Calculated properties

| Compound | Symmetry | Functional | Remark | Result | observed |
|---|---|---|---|---|---|
| C$_{4}$H$_{7}$KO$_{6}$ | Cc | r²SCAN+rVV10 | - | volume per atom 10 Å3/atom | volume = 9.98 Å³/atom (291 K, diffraction) |
| ZrY$_{2}$CaAs$_{4}$ | P2/m | r2SCAN | - | closest Zr–As contact distance 2.78 Å; closest Y–As contact distance 2.85 Å; closest Ca–As contact distance 2.88 Å | - |
| WCrAl | P3m1 | r2SCAN | With all its spins parallel, the crystal lies 166 meV per spin above this order in r2SCAN, which is far less than in the model. So its spins don't follow the model, and none of these values can be relied on | antiferromagnetic-to-paramagnetic transition temperature 1870 K; mean-field transition temperature T$_{MF}$ 2350 K; paramagnetic Curie temperature θ$_{p}$ -372 K; bandwidth of the spin-wave dispersion 945 meV; maximum magnon propagation speed 260 km/s | - |
| K$_{2}$CeP$_{2}$O$_{8}$ | I4$_{1}$/amd | r2SCAN | - | closest P–O contact distance 1.54 Å; closest Ce–O contact distance 2.24 Å; closest K–O contact distance 2.79 Å | - |
| copper germanium telluride (Cu$_{2}$GeTe$_{3}$) | Imm2 | r²SCAN+rVV10 | - | average QTAIM atomic volume of Cu 16.7 Å^3; average QTAIM atomic volume of Ge 21.4 Å^3; average QTAIM atomic volume of Te 34.5 Å^3 | - |
| CrWTa$_{2}$ | Fm$\bar{3}$m | r2SCAN | - | ε″ (interband, 3 eV) 19; ε″ (interband, 5 eV) 15 | - |
| Ta13W3 | Amm2 | r2SCAN | - | mean Bader effective charge Q$_{B}$ of Ta 0.17 e; mean Bader effective charge Q$_{B}$ of W -0.73 e | - |
| Al$_{3}$CoSc$_{8}$ | P6$_{3}$mc | r2SCAN | - | N(E$_{F}$) 0.21 per eV per atom | - |
| GaCu$_{3}$Sr$_{4}$ | Pmm2 | r2SCAN | - | average QTAIM atomic volume of Sr 24.0 Å^3; average QTAIM atomic volume of Cu 33.1 Å^3; average QTAIM atomic volume of Ga 36.6 Å^3 | - |
| dichlorodifluoromethane (CCl$_{2}$F$_{2}$) | Fdd2 | r²SCAN+rVV10 | - | energy separation between the two highest valence bands 0.00 eV | - |
| MgTaIr2 | Pmmm | r2SCAN | - | bare intraband plasma frequency ħω_p 5.62 eV; smallest principal Drude plasma energy ħω_p 2.51 eV; lowest bulk plasmon energy 21.66 eV; solar absorptivity of the opaque material 43 %; visible light transmittance of a 10 nm film 22 %; hyperbolic bandwidth 0.55 eV | - |
| Mg2Cu2Zn | Immm | r2SCAN | - | magnitude of e²qQ/h at the Cu site 23.6 MHz; position of the highest-frequency peak in the copper NQR spectrum 13.4 MHz; main component V$_{zz}$ of the EFG tensor at Zn 6.97 ×10²¹ V/m²; (V$_{xx}$ − V$_{yy}$)/V$_{zz}$ at the Zn site 0.63; magnitude of e²qQ/h at the Zn site 20.6 MHz; position of the highest-frequency peak in the zinc NQR spectrum 5.78 MHz | - |